Calculated properties

tetragonal Mo₃B₂ (space group P4/mbm, tetragonal), neutral Mo monovacancy (12-fold site), periodic cell with 30 atoms / DFT-r2SCAN / electronic DOS in a window of about ±0.4 eV centered on the Fermi energy 0.467 states/eV per atom
WGe2 (space group I4/mmm), (110) surface, 4.7 Å film / RPBE / electronic DOS in a window of about ±0.2 eV centered on the Fermi energy 0.905 states/eV per atom
Mo, (111) surface, film thickness 4.5 Å / revPBE (remark: doubtful: it includes the strain energy of another functional's geometry) / surface energy 2.9 J m-2 [measured: Mo (Im-3m): mean surface energy 1.96 J/m² (solid at melting point)]
Al2GaP2As (space group P3m1), (11-20) surface, 5.9 Å film / SCAN / calculated minimum direct band gap 0.644 eV
trigonal ordered WS₁.₅Te₀.₅ (space group P-3m1, trigonal), In incorporated on the W sublattice (next to 6 S), with 25% indium / PBE+D3(BJ) / unit-cell edge length a 3.315 Å / cell length c 25.18 Å / average bond length at the dopant site (6 nearest neighbors) 2.584 Å / ΔV_atom/V_atom 5.190 %
tetragonal LaRu₂Al₂B (space group P4/mmm, tetragonal) / DFT-PBE / electronic DOS in a window of about ±0.4 eV centered on the Fermi energy 0.421 states/eV per atom
RhIrO4 (space group Cmmm), (010) surface, 9.5 Å film / DFT-PBEsol / average nearest-neighbor distance ⟨dNN⟩ 1.947 Å / slab thickness between the outermost nuclei 8.792 Å / shortest interatomic contact 1.925 Å
rock-salt SnSe (space group Fm-3m), (110) surface, 8.4 Å film / SCAN / ionization potential 4.7 eV [measured: SnSe (orthorhombic (GeS-type, Pnma)): ionisation energy 4.92 eV ((100) face, XPS secondary cut-off)]